When Hg substituting for Ga in GaAl (R-3m) (1 in 25) is calculated with PBE+D3 (remark: doubtful), the density of states N(E) averaged over approximately EF ± 0.4 eV is 0.370 states/eV per atom.
We ran DFT (PBE) on the (100) surface plane of C1 Ge2 Si3 (Imm2, orthorhombic) (film thickness 3.6 Å) and found that its electron affinity (EA) is 4.2 eV.
When the neutral S vacancy (V(S)) in molybdenite (MoS₂) (P6₃/mmc, hexagonal) (24-atom host supercell) is calculated with HSE06 hybrid DFT, the calculated largest energy gap near the Fermi level is 0.674 eV and the calculated energy gap between occupied and unoccupied states is 0.674 eV.
When the (112̄0) surface plane of C1 O1 Ta1 W1 (P3m1, trigonal) (film thickness 9.1 Å) is calculated with DFT (PBE), the specific surface energy is 0.8 J/m^2.
When Bi1 I1 Te1 (P3m1, trigonal) is calculated with r2SCAN+D3(BJ), the lattice parameter a is 4.364 angstrom, the unit-cell parameter c is 7.023 angstrom, the density is 6.646 g cm⁻³, the average nearest-neighbor distance ⟨dNN⟩ is 3.119 angstrom and the mean interlayer spacing ⟨d⟩ is 7.023 angstrom. In the lab, it shows a = 4.31, c = 6.83 Å (CdI2 type (C6)) and a density of 6.91 g/cm³.
When Cd1 H4 O4 Zn1 (P2/m, monoclinic) is calculated with DFT-LDA, the calculated largest energy gap near the Fermi level is 1.820 eV and the calculated energy gap between occupied and unoccupied states is 1.820 eV.
When P incorporated on the Se sublattice (P(Se)) (next to 3 W) in Mo1 Se2 Te2 W1 (P3m1, trigonal) (doped with 12.5% phosphorus) is calculated with HSE06 hybrid DFT (remark: doubtful), the total magnetic moment per cell is 0.500 μ_B and the largest local magnetic moment (spin contribution) is 0.092 μ_B.
When the (112̄0) surface plane of PbSb2O6-type CaSb₂O₆ (film thickness 5.3 Å) is calculated with PBE+D3(BJ), the E_vac − E_VBM is 6.6 eV.
We ran DFT (PBEsol) on the (010) surface plane of Au1 In2 Sb3 (Imm2, orthorhombic) (film thickness 20.9 Å) and found that its average nearest-neighbor distance ⟨dNN⟩ is 2.715 angstrom, its extent of the slab's atomic coordinates along the surface normal is 19.21 angstrom and its shortest nearest-neighbor distance is 2.630 angstrom.
When the (100) surface plane of Ga2 Ta3 (P4/mbm, tetragonal) (film thickness 10.2 Å) is calculated with RPBE, the density of states N(E) averaged over approximately EF ± 0.2 eV is 0.654 states/eV per atom.
When Ge incorporated on the Ga sublattice (Ge(Ga)) in Ga1 In1 O3 (P6₃/mmc, hexagonal) (substitution level 1/6) is calculated with PBE+D3 (remark: doubtful: it includes the strain energy of another functional's geometry), the energy of substitution is 1.6 eV.
When Bi4 Sb4 Se7 Te5 (P2/m, monoclinic) is calculated with RPBE+D3 (remark: doubtful: it includes the strain energy of another functional's geometry), the excess enthalpy over a mechanical mixture of C2/m BiSbTe₃ and C2/m BiSbSe₃ is -4.954 meV atom⁻¹.
When MgZrO3 (R3c) is calculated with rigid-ion Morse (force field), the average volume per atom is 12 A^3/atom.
We ran DFT (PBEsol) on the (110) surface plane of fluorite-type SrCl₂ (Fm3̄m, cubic) (film thickness 12.2 Å) and found that its specific surface energy is 0.3 J/m^2.
When alpha-cristobalite SiO₂ (P4₁2₁2, tetragonal) is calculated with DFT-LDA, the calculated lowest direct bandgap is 6.979 eV. As measured, SiO2 (P42/mnm) has an optical gap of 8.75 eV (single crystal, 290 K, optical absorption threshold).
When the (110) surface of rock-salt HfN (Fm-3m) (6.4 Å film) is calculated with PET-MAD-S 1.6 (machine-learned potential), the specific surface energy is 2.9 J/m^2.
When Ca incorporated on the Sr sublattice (Ca(Sr)) in O6 Sn1 Sr2 Ti1 (I4/m, tetragonal) (substitution level 1/8) is calculated with DFT (PBE), the energy of substitution is 0.2 eV.
We ran RPBE on the (001) surface of rock-salt HfC (Fm-3m) (13.9 Å film) and found that its electron work function is 3.7 eV. In experiments on HfC (Fm-3m), the work function is 3.3 eV (approximate value).
When Ba1 Hf2 O6 Sr1 (P4/mmm, tetragonal) is calculated with r2SCAN meta-GGA, the calculated band gap is 4.2 eV.
When the (11-20) surface of K4PtNi (R-3m) (10.7 Å film) is calculated with DFT (PBEsol), the density of states N(E) averaged over approximately EF ± 0.2 eV is 0.843 states/eV per atom.
We ran DFT (PBE) on Bi3 Li4 Mg1 (I4/mmm, tetragonal) and found that its E_f is -0.3 eV/atom.
When Al6 Ga2 P7 Sb1 (Cm, monoclinic) is calculated with PBE+D3(BJ), the hole conductivity effective mass (directional harmonic mean) is 0.298 m_e and the excess enthalpy over a mechanical mixture of Cm Ga₈P₇Sb and Cm Al₈P₇Sb is 1.252 meV atom⁻¹.
When 1T-HfSe₂ is calculated with r2SCAN meta-GGA, the calculated largest energy gap near the Fermi level is 0.562 eV and the calculated energy gap between occupied and unoccupied states is 0.562 eV. When it is measured, the band gap is 1.1 eV.
We ran DFT (PBE) on Ni2B (I4/mcm) (remark: doubtful: it includes the strain energy of another functional's geometry) and found that its E_f is -0.3 eV/atom. Measurements on it find a formation enthalpy of -0.22 eV/atom (tetragonal, 298 K).